Simulation summary

When orthorhombic BiFeI (Pmn2_1) is calculated with DFT-PBEsol, the DOS within ~0.2 eV of E_F is 0.727 states/eV per atom, the degree of spin polarisation around E_F is -48.85 % and the maximum site-projected spin moment is 1.849 μB.
When hexagonal Y2SSe2 (P-6m2) (+1% isotropic strain within the (0001) plane) is calculated with GW (G0W0 from PBE), the calculated E_g (direct) is 2.809 eV.
We ran DFT-PBE on monoclinic InAuO3 (C2/c) (-2% isotropic strain within the (010) plane) (remark: doubtful) and found that its mean nearest-neighbour (NN) spacing is 2.047 angstrom.
We ran GFN1-xTB (tight binding) on a 2D slab of WSSe (in-plane strain: +2%, biaxial) and found that its total energy per atom referenced to zero strain is 9.597 meV atom⁻¹ and its average in-plane stress (tensile positive) is 2.422 N/m.
We ran optB88-vdW on La2Ni5Cu5 (Amm2) (-3% biaxial strain in the (001) plane) and found that its calculated band gap is 0.00 eV.
We ran PET-MAD-S 1.6 (machine-learned potential) on a sheet of WMoSe4 (-0.75% uniaxial strain in its plane, at right angles to a shortest lattice vector) and found that its total energy per atom referenced to zero strain is 0.655 meV atom⁻¹ and its in-plane uniaxial stress (+ tensile, − compressive) is -0.856 N/m.
When tetragonal ordered PbSnSe1.5S0.5 (I4/mmm) (pressure: 2 GPa) is calculated with r²SCAN+rVV10, the mean atomic volume is 26.5 Å^3/atom.
We ran DFT-PBE on MgPt (P213) (remark: doubtful: it includes the strain energy of another functional's geometry) and found that its ΔH_f is -0.70 eV atom⁻¹. In the lab, MgPt (P213) shows a formation enthalpy of -157 kJ/mol, or -0.816 eV per atom (give or take 0.022, at 298 K, by solution calorimetry).
When monoclinic FeCaSi2O6 (C2/c) (ε_[001] = -1.5%, uniaxial) is calculated with DFT-PBEsol, the maximum site-projected spin moment is 3.585 μB, the total energy per atom referenced to zero strain is 1.392 meV atom⁻¹ and the σ (uniaxial, tension positive) is -2.539 GPa.
When rhombohedral AlCu2Ni (R-3m) (ε_[0001] = +2.25%, uniaxial) is calculated with TPSS, the DOS within ~0.2 eV of E_F is 0.612 states/eV per atom, the Fermi-surface average of v_F is 4.505 10⁵ m/s, the total energy per atom referenced to zero strain is 3.893 meV atom⁻¹ and the σ (uniaxial, tension positive) is 5.071 GPa.
We ran WC on rhombohedral HfSnGe2 (R3m) (remark: doubtful) and found that its DOS within ~0.2 eV of E_F is 0.170 states/eV per atom.
When a 2D slab of Ta2BiScO4S4 is calculated with DFT-PBEsol (remark: doubtful), the electron affinity (EA) is 3.62 eV.
We ran PET-OMAD-S (machine-learned potential) on InBN2 (P3m1) (remark: doubtful: it includes the strain energy of another functional's geometry) and found that its ΔH_f is 0.44 eV atom⁻¹.
We ran SevenNet-0 (machine-learned potential) on InGaAlAs3 (P3m1) (-0.75% uniaxial strain along [11-20]) and found that its total energy per atom referenced to zero strain is 0.289 meV atom⁻¹ and its σ (uniaxial, tension positive) is -0.483 GPa.
We ran DFT-PBEsol on MnFe2PtNi8 (Pmm2) and found that its DOS within ~0.4 eV of E_F is 0.856 states/eV per atom, its degree of spin polarisation around E_F is -31.71 % and its maximum site-projected spin moment is 3.219 μB.
We ran DFT (LDA) on tetragonal MoCrN2 (P4/mmm) and found that its DOS within ~0.2 eV of E_F is 0.786 states/eV per atom, its Fermi-surface average of v_F is 3.585 10⁵ m/s, its degree of spin polarisation around E_F is 13.51 % and its maximum site-projected spin moment is 2.164 μB.
We ran DFT-PBEsol on triclinic CoPt2CrO4 (P-1) (+2.4% isotropic strain within the (010) plane) and found that its mean atomic volume is 10.7 Å^3/atom.
When Ge2Si3 (Cm) is calculated with GFN1-xTB (tight binding), the mean atomic volume is 22.9 Å^3/atom.
When Ga6P4SbAs (Cm) is calculated with PBEsol+D3(BJ), the average electron effective mass is 0.09 m_e.
When orthorhombic Nb2TaZrN4 (Pmm2) (-3% isotropic strain within the (001) plane) is calculated with DFT-PBEsol, the mean atomic volume is 10.3 Å^3/atom.
When monoclinic AlGa2BAs4 (Cm) is calculated with MACE-MPA-0 (machine-learned potential), the mean atomic volume is 21.1 Å^3/atom.
We ran DFT-PBEsol on Cd2SSe (R3m) and found that its ΔH_f is -0.58 eV atom⁻¹.
We ran HSEsol on monoclinic Hg2MnTe3 (Cm) and found that its maximum site-projected spin moment is 4.385 μB.
We ran GFN1-xTB (tight binding) on rhombohedral ordered GaP0.5As0.25Sb0.25 (R3m) (using the In4P2AsSb cell parameters) and found that its Voigt–Reuss–Hill shear modulus is 11.32 GPa, its E_VRH is 29.82 GPa, its elastic stiffness constant C11 is 40.95 GPa, its elastic stiffness constant C12 is 31.60 GPa, its elastic stiffness constant C13 is 8.42 GPa and its elastic stiffness constant C33 is 66.19 GPa.
When TaVN2 (Amm2) (+1.6% biaxial strain in the (001) plane) is calculated with PET-OMat-S (machine-learned potential), the mean atomic volume is 10.1 Å^3/atom.
When orthorhombic ordered Mg0.25Cd0.25Hg0.5Te (Pmm2) (ε_[001] = +1.5%, uniaxial) is calculated with DFT-PBE, the mean atomic volume is 36.2 Å^3/atom.
When monoclinic ordered In0.5Ga0.5S0.5Se0.5 (Pm) (ε = +1.5% along [100], all other strain components zero) is calculated with SevenNet-l3i5+D3(BJ) (machine-learned potential), the total energy per atom referenced to zero strain is 1.291 meV atom⁻¹ and the σ (uniaxial, tension positive) is 1.066 GPa.
When orthorhombic ordered Hf0.5Zr0.5H2 (Imma) is calculated with DFT-PBEsol (remark: doubtful: the cells may differ in a second way, such as a distortion that only some of them made, so their differences needn't come from the stated change), the ΔH_f is -0.63 eV atom⁻¹.
When ZrGa2-type Al2Ti (ε_[001] = +0.75%, uniaxial) is calculated with MEAM (force field), the total energy per atom referenced to zero strain is 0.344 meV atom⁻¹ and the σ (uniaxial, tension positive) is 0.898 GPa.
When hexagonal Sn3CuHf5 (P6_3/mcm) (pressure: 2 GPa) is calculated with DFT (r2SCAN), the mean atomic volume is 20.1 Å^3/atom.
We ran PET-MAD-S 1.6 (machine-learned potential) on α-sodium metavanadate (-2% isotropic strain within the (001) plane) and found that its mean atomic volume is 13.4 Å^3/atom. Experiment gives unstrained NaVO3 (Cc) a volume of 13.74 Å³/atom (diffraction).
We ran revPBE+D3(BJ) on trigonal Al3P2As (P3m1) and found that its mean atomic volume is 20.5 Å^3/atom.